Simulation summary

HgZn5S3Se3 (space group P3m1) by DFT-LDA -> E_form -0.67 eV atom⁻¹
Mg4 O9 Ta2 (space group P63/m, no. 176) by r2SCAN+D3(BJ)-ATM -> E_form -3.05 eV atom⁻¹
SrPb4Se2S3 (space group Immm) by r2SCAN+rVV10+SOC -> E_form -0.95 eV atom⁻¹
Br4 S3 Se1 Zn4 (space group P1, no. 1) by WC (remark: doubtful: it includes the strain energy of another functional's geometry) -> E_form -0.65 eV atom⁻¹
Be1 Hg6 S2 Se5 (space group R3m, no. 160) by r2SCAN meta-GGA -> E_form -0.28 eV atom⁻¹
Cu3Au-type Pt3Mg by optB86b-vdW -> E_form -0.59 eV atom⁻¹ [experiment: formation enthalpy -178 kJ/mol (powder, 298 K, solution calorimetry in tin)]
Ag2ZnSiS2Se2 (space group Fmm2) by r2SCAN+SOC -> E_form -0.51 eV atom⁻¹
Pt5 Rh1 (space group C2/m, no. 12) by HSE06 hybrid DFT -> E_form 0.00 eV atom⁻¹
B4 In1 N3 P2 (space group Cm, no. 8) by HSE06 hybrid DFT -> E_form -0.28 eV atom⁻¹
Cr3 N1 (space group P6322, no. 182) by PET-OMat-S (machine-learned potential) -> E_form -0.29 eV atom⁻¹
Cu2 Hg1 Pb1 S4 (space group I-42m, no. 121) by PET-MAD-S 1.6 (machine-learned potential) -> E_form -0.31 eV atom⁻¹
SrCaHf2O6 (space group Pmc21) by SevenNet-l3i5 (machine-learned potential) -> E_form -3.39 eV atom⁻¹
Ge1 Si4 Sn1 (space group P3m1, no. 156) by r2SCAN meta-GGA -> E_form 0.11 eV atom⁻¹
ZnHg2SSe2 (space group Cmc21) by rev-vdW-DF2 (remark: doubtful: it includes the strain energy of another functional's geometry) -> E_form -0.36 eV atom⁻¹
AgCuHgSiSe4 (space group I-4) by DFT (PBEsol) -> E_form -0.25 eV atom⁻¹
Ga2 In5 Sb7 (space group I-4m2, no. 119) by r2SCAN+SOC (remark: doubtful: it includes the strain energy of another functional's geometry) -> E_form -0.23 eV atom⁻¹
Al3 Pt1 Ru2 (space group Cmmm, no. 65) by PET-OMAD-S (machine-learned potential) -> E_form -0.86 eV atom⁻¹
C1 Hf2 Zr2 (space group P4/mmm, no. 123) by r2SCAN meta-GGA -> E_form -0.32 eV atom⁻¹
Au1 Nb1 (space group Cmme, no. 67) by LAK -> E_form -0.12 eV atom⁻¹
Ta3FeRh2 (space group P4/mmm) by DFT (PBEsol) -> E_form -0.35 eV atom⁻¹
TaNbRu3 (space group Cmcm) by r2SCAN+SOC (remark: doubtful: it includes the strain energy of another functional's geometry) -> E_form -0.25 eV atom⁻¹
Au3 In4 (space group R-3m, no. 166) by DFT-LDA (remark: doubtful: it includes the strain energy of another functional's geometry) -> E_form -0.18 eV atom⁻¹
Ca2 Cd1 S2 Se2 Zn1 (space group C2, no. 5) by DFT-LDA (remark: doubtful: it includes the strain energy of another functional's geometry) -> E_form -1.21 eV atom⁻¹
Eu4 S1 Se2 Te1 (space group Cmmm, no. 65) by r2SCAN meta-GGA -> E_form -2.28 eV atom⁻¹
Ag1 Cu1 Ga1 Ir1 (space group F-43m, no. 216) by PET-OMAD-S (machine-learned potential) -> E_form -0.08 eV atom⁻¹
Fe2O5 (space group C2/m) by DFT-LDA (remark: not the ground state; doubtful: it includes the strain energy of another functional's geometry) -> E_form -1.20 eV atom⁻¹
As1 Cl1 S1 (space group P3m1, no. 156) by HSE06+D3(BJ) -> E_form -0.38 eV atom⁻¹
Ru1 Ta5 (space group C2/m, no. 12) by r2SCAN meta-GGA -> E_form -0.22 eV atom⁻¹
Nb1 Si1 Zr1 (space group Ima2, no. 46) by GAM -> E_form -0.99 eV atom⁻¹
Ir1 Nb1 Pb1 (space group F-43m, no. 216) by r2SCAN+SOC -> E_form -0.28 eV atom⁻¹
Cu2 Ga2 Mg1 Sc1 (space group P-3m1, no. 164) by BEEF-vdW -> E_form -0.35 eV atom⁻¹
Ag1 Cs2 Sb1 (space group Cmcm, no. 63) by r2SCAN meta-GGA -> E_form -0.51 eV atom⁻¹